## ordered SnS1.5Te0.5 in R-3m, no. 166
DFT-PBEsol results
Hill-averaged shear modulus GH: 19.67 GPa
Young's modulus E in the Hill approximation: 50.21 GPa
C11: 59.15 GPa
C12: 24.26 GPa
C13: 23.15 GPa
C33: 80.52 GPa

## As1 Ga4 P2 Sb1 in R3m, no. 160, neutral vacancy on the gallium sublattice (V_Ga) (next to 3 P and 1 Sb), calculated in a cell of 32 atoms
DFT-PBE results
average outward movement of the atoms coordinating the defect site: -0.181 angstrom
largest atomic shift in the host crystal: 0.492 angstrom

## Au2 Ti1 (001) surface in I4/mmm, no. 139, t_film = 16.9 Å
DFT-PBEsol results
γ_surf: 1.96 J m⁻²

## ordered Ga0.4Al0.6 in C2/m, no. 12, substitutional zinc on the gallium site (Zn_Ga), 1 out of 12
DFT-PBEsol results
remark: doubtful
electronic density of states near the Fermi level (within about 0.4 eV): 0.365 states/eV per atom

## As4 Ni1 Pt1 in P2_1/c, no. 14
DFT-PBE results
incompressibility: 122 GPa

## Al1 As1 In1 P1 in Pm, no. 6, neutral vacancy on the aluminum sublattice (V_Al) (site 2 of 3), 24-atom host supercell, chemical potentials taken from the elemental phases
DFT-PBE results
formation enthalpy: 3.92 eV

## Co2 Ir1 Ni1 Si4 in Pm, no. 6
DFT-PBE results
V/N: 12.6 Å^3/atom

## Ge2 Hf1 Si2 Ti1 in F222, no. 22, substitutional scandium on the titanium site (Sc_Ti), 25% Sc doping
DFT-PBEsol results
electronic density of states near the Fermi level (within about 0.4 eV): 0.367 states/eV per atom

## Sr2ZnMoO6 in I4/m, W substituting for Mo, 1 in 4
HSE06+D3(BJ) results
calculated maximum bandgap in the neighbourhood of the Fermi energy: 3.750 eV
calculated gap between the highest occupied and lowest unoccupied levels: 3.750 eV
lab value: undoped Sr2ZnMoO6 (I4/m): band gap 2.7 eV (powder, diffuse reflectance)

## Hf1 O6 Pb2 Ti1 in I4/m, no. 87
DFT (LDA) results
average high-frequency dielectric constant: 7.456

## vanadium dioxide(R), (100) slab, t_film = 4.5 Å
DFT (r2SCAN) results
work function: 5.72 eV
lab value: VO2 (P21/c): work function 4.81 eV

## magnesium metagermanate (MgGeO3) in C2/m, no. 12, (001) slab, t_film = 22.9 Å
PBE0 results
calculated minimum direct energy gap: 3.792 eV
lab value: bulk MgGeO3 (Pbca): optical gap 5.68 eV (polycrystal, 295 K, diffuse reflectance)